First-principles data

| Formula | Symmetry | Case | observed | Theory | Result |
|---|---|---|---|---|---|
| BiSeBr | P2_1/m, no. 11 | +2.25% shear strain between [010] and [100] | BiSeBr (Pnma): smallest direct gap = 1.54 eV (film, room-temperature photoluminescence peak) | DFT (LDA) | calculated smallest direct gap 1.223 eV |
| PtRh2Ru | I-4m2, no. 119 | +1% uniaxial strain along [001] | - | rev-vdW-DF2 | density of states within about 0.2 eV of the Fermi level 1.230 states/eV per atom; mean Fermi velocity 4.384 10⁵ m/s; energy relative to the unstrained cell 1.396 meV/atom; uniaxial stress, positive in tension 3.206 GPa |